Computed values

Crystal	Space group	Case	Theory	Remark	Result	observed
titanium aluminide	R-3m, rhombohedral	-	DFT-LDA	-	atomic volume 16 Å³/atom	-
4H-silicon carbide	P6_3mc, hexagonal	-1% biaxial strain in the (0001) plane	PET-OMAD-S (machine-learned potential)	-	atomic volume 10 Å³/atom	unstrained SiC (R3m): volume 10.36 Å³/atom (diffraction)
magnesium nitride chloride	R-3m, rhombohedral	-	DFT (PBEsol)	-	atomic volume 14 Å³/atom	-
GaAlPAs	R3m	-	DFT-LDA	-	electron effective mass 0.12 mₑ	-
CdSiMoO6	P312, trigonal	-	LAK	-	electron effective mass 1.25 mₑ	-
ordered Sn0.125Si0.375Ge0.5	P-4m2, tetragonal	-0.8% uniaxial strain along [001]	DFT (PBE)	doubtful: the gap is so narrow that the bands may be inverted	directional harmonic mean hole mass ⟨1/mh*⟩⁻¹ 0.078 mₑ	-
AuCuSn2	P-3m1, trigonal	-	PET-OMAD-S (machine-learned potential)	without LO-TO splitting	top zone-centre optical mode 209 cm-1	-
Cs2LiInCl6	P4/mmm, tetragonal	-	PBE+D3(BJ)	-	calculated Eg^dir 1.313 eV	-
willemite-II silicon nitride	I-43d, cubic	+0.8% uniaxial strain along [001]	DFT (PBE)	-	crystal density 3.403 g/cm^3; average distance from each atom to its closest neighbor 1.756 angstrom; minimum distance from Si to its nearest neighbors 1.756 angstrom; maximum first-shell bond length around silicon 1.758 angstrom; strain averaged over the two transverse directions -0.273 %	unstrained Si3N4 (hexagonal): density 3180 kg/m³, or 3.18 g/cm³
EuLu2O4	Pnma	-	PBE+U	-	atomic volume 14 Å³/atom	-
Mo3C2	P6_3/mmc, hexagonal	at 8 GPa	DFT (PBEsol)	-	lattice constant a 3.029 angstrom; c-axis lattice parameter 14.54 angstrom; crystal density 8.961 g/cm^3; average distance from each atom to its closest neighbor 2.076 angstrom; d_avg (Mo site to first-shell neighbours) 2.115 angstrom	Mo3C2 (hP10, P63/mmc) at ambient pressure: a = 3.01, c = 14.64 Å
AlMoN2	P-3m1	at 6 GPa	DFT (PBEsol)	-	DOS within ~0.2 eV of EF 0.270 states/eV per atom; average vF 6.673 10⁵ m/s	-